PBEsol run on PdNi3 (Fm-3m) finished: net spin moment = 0.51 Bohr magnetons per atom [experimental value: Ni0.75Pd0.25 (alloy, Fm-3m): saturation moment per atom = 0.59 μB]
PBEsol run on cubic PTO finished: V/N = 12.0 Å^3/atom [experimental value: PbTiO3 (P4mm): volume = 12.68 Å³/atom (298 K, diffraction)]
LDA run on CsPbBr2Cl (P4/mmm), -2% (110) biaxial strain finished: strain component in the direction normal to (110) = 2.092 %
PBE run on K2GeAs2 (Ibam), +3% (001) biaxial strain finished: harmonic mean of the directional hole effective masses = 1.018 mₑ
r²SCAN+D3(BJ) run on alpha-lithium aluminum oxide, pressurized to 12 GPa finished: V/N = 7.5 Å^3/atom [experimental value: LiAlO2 (P41212) at ambient pressure: volume = 10.52 Å³/atom (diffraction)]
SevenNet-l3i5 (machine-learned potential) run on Sr2TiRuO6 (P4/mmm) finished: formation energy = -2.45 eV atom⁻¹
PBE run on zirconium digermanide (Cmcm) finished: DOS within ~0.2 eV of EF = 0.250 states/eV per atom
PET-OMAD-S (machine-learned potential) run on TaNb3Bi4 (Pmm2), pressurized to 1.5 GPa finished: V/N = 22.1 Å^3/atom